DFT results

compound  symmetry  system  method  calculated direct band gap [eV]  observed
Ba<sub>2</sub>HgB<sub>2</sub>O<sub>6</sub>  R-3m  -  HSE06@PBE  3.253  -
rock-salt CdS  Fm-3m  -  LAK  2.485  CdS (wurtzite, P63mc): band gap = 2.5 eV
CsTlTiF<sub>6</sub>  P3m1  -  DFT (PBE)  4.274  -
Mg<sub>2</sub>GeSiN<sub>4</sub>  Pc  under 5 GPa  HSE06@PBE  5.261  -
Al3GaP4  P-43m  -1.5% uniaxial strain along [001]  DFT (PBE)  1.513  -
natrotantite (Na<sub>2</sub>Ta<sub>4</sub>O<sub>11</sub>)  -  -  r2SCAN meta-GGA  4.083  smallest direct gap = 4.5 eV (powder, UV-vis diffuse reflectance)
wurtzite MgTe  P6<sub>3</sub>mc  biaxial ε<sub>∥</sub> = -1.5%, (0001) plane  GW (G0W0 from PBE)  3.572  unstrained MgTe (β, wurtzite, P63mc): band gap = 3.49 eV (direct)
BiScAl<sub>2</sub>O<sub>6</sub>  I-42m  under 4 GPa  DFT (PBE)  2.457  -
InSbNP  P3m1  +2% biaxial strain in the (0001) plane, other dimensions held  r2SCAN+D3(BJ)  0.456  -
cubic HfO2  Fm-3m  -  DFT (PBE)  3.761  HfO2 (monoclinic, P21/c): smallest direct gap = 5.61 eV (powder, 300 K, diffuse reflectance)
Ga<sub>2</sub>Al<sub>2</sub>PAs<sub>3</sub>  P-4m2  -  GW (G0W0 from PBE)  1.862  -
Sn3PO4F3  R3  +1% biaxial strain in the (0001) plane, other dimensions held  HSE06@PBE  5.051  unstrained Sn3PO4F3 (R3): band gap = 4.31 eV (powder, 295 K, diffuse reflectance)